Calculated properties

Crystal, Space group, Case, Method, Remark, Result, experiment
NaSbS2, "C2/m, monoclinic", under biaxial strain of -1.5% in the (001) plane, HSE06@PBE, -, computed band gap 0.76 eV, "unstrained NaSbS2 (monoclinic, C2/c): band gap 1.73 eV (powder, 300 K, UV-Vis diffuse reflectance)"
Li7Cu, Fm-3m, -, BEEF-vdW, -, density of states within about 0.2 eV of the Fermi level 0.438 states/eV per atom, -
Co2MnGa, P4/mmm, started as P4/mmm (form 2), SevenNet-l3i5 (machine-learned potential), doubtful: it relaxed to a cell whose proportions differ from the given one's by over 8%, volume 11.8 Å³ per atom, -
CoPS, "P21/c, monoclinic", -, r2SCAN, -, electron effective mass 1.52 electron masses, -